DFT results

| crystal | symmetry | theory | volume [A^3/atom] | expt. |
|---|---|---|---|---|
| tetragonal Nb<sub>5</sub>Sb<sub>4</sub> | I4/m | DFT (PBE) | 21.5 | volume 21.02 Å³/atom (diffraction) |
| Sn4Si3GeO16 | Imm2 | r²SCAN+rVV10 | 10.0 | - |
| Ni | Fm-3m | DFT (r2SCAN) | 10.5 | volume 10.94 Å³/atom (diffraction) |
| TiVO4 | Cmmm | MACE-MPA-0 (machine-learned potential) | 10.6 | - |
| monoclinic Ta<sub>2</sub>PdS<sub>6</sub> | C2/m | PBE+D3(BJ) | 18.7 | volume 19.25 Å³/atom (diffraction) |
| ReSTe | F-43m | DFT (PBEsol) | 20.9 | volume 21.11 Å³/atom (296 K, diffraction) |
| hexagonal TiPdGe | P-62m | DFT (r2SCAN) | 15.6 | volume 15.52 Å³/atom (293 K, diffraction) |
| antifluorite K2PtCl6 | - | DFT (PBEsol) | 25.4 | volume 25.28 Å³/atom (120 K, diffraction) |
| monoclinic HfZr<sub>2</sub>S<sub>4</sub>Se<sub>2</sub> | Cm | r²SCAN+D3(BJ) | 23.6 | - |
| monoclinic ordered Al<sub>0.5</sub>Ga<sub>0.5</sub>P<sub>0.5</sub>As<sub>0.5</sub> | Cm | revPBE+D3(BJ) | 21.1 | - |
| monoclinic CoNiSe<sub>4</sub> | P2/m | PET-OMat-S (machine-learned potential) | 17.7 | - |
| YScAs2 | P4/mmm | DFT (PBEsol) | 21.9 | - |
| monoclinic ordered In<sub>0.5</sub>Ga<sub>0.25</sub>Al<sub>0.25</sub>Sb<sub>0.375</sub>As<sub>0.625</sub> | Cm | DFT (PBE) | 29.0 | - |
| hexagonal LaTiAl<sub>4</sub> | P6/mmm | PET-OMAD-S (machine-learned potential) | 19.7 | - |
| orthorhombic Ru<sub>2</sub>CoNi | Pmmm | SevenNet-l3i5 (machine-learned potential) | 12.3 | - |
| AgPd2AuSn2 | P-3m1 | DFT (PBEsol) | 17.6 | - |
| anatase TiO<sub>2</sub> | I4<sub>1</sub>/amd | optB88-vdW | 11.6 | volume 11.36 Å³/atom (diffraction) |
| cubic ordered Al<sub>0.75</sub>In<sub>0.25</sub>Sb | P-43m | PET-OMAD-S (machine-learned potential) | 30.3 | - |
| monoclinic Mg<sub>2</sub>Cd<sub>2</sub>Zn<sub>2</sub>S<sub>5</sub>O | Cm | DFT (PBE) | 21.1 | - |
| YAuSn | P63mc | DFT (PBE) | 23.9 | volume 22.87 Å³/atom (diffraction) |
| orthorhombic PdNiGe<sub>2</sub> | Pmn2<sub>1</sub> | DFT (PBE) | 15.2 | - |
| AuAlTe2 | Cm | DFT (PBE) | 32.5 | - |
| orthorhombic TlGaSeTe | Fmmm | DFT (PBEsol) | 27.6 | - |
| InAlSb2 | R3m | DFT (PBEsol) | 32.2 | - |
| monoclinic BiSbTe<sub>3</sub> | P2/m | DFT-LDA | 32.4 | - |
| orthorhombic PtNiGe<sub>2</sub> | Pmc2<sub>1</sub> | DFT (PBEsol) | 14.6 | - |
| monoclinic Mg<sub>2</sub>ZnSi<sub>3</sub>N<sub>6</sub> | Cm | DFT (r2SCAN) | 10.7 | - |
| hexagonal WN<sub>2</sub> | P-6m2 | DFT (PBE) | 9.6 | WN2 (R-3m): volume 13.18 Å³/atom (diffraction) |
| rhombohedral Hf<sub>8</sub>B<sub>3</sub>NO<sub>4</sub> | R-3m | DFT (PBEsol) | 12.3 | - |
| tetragonal PtS | - | r²SCAN+rVV10 | 18.5 | volume 18.36 Å³/atom (diffraction) |
| h-BN-type MgO | - | MACE-MPA-0 (machine-learned potential) | 11.2 | MgO (Fm-3m): volume 9.34 Å³/atom (diffraction) |
| B2 AlCo | - | DFT (PBEsol) | 11.2 | - |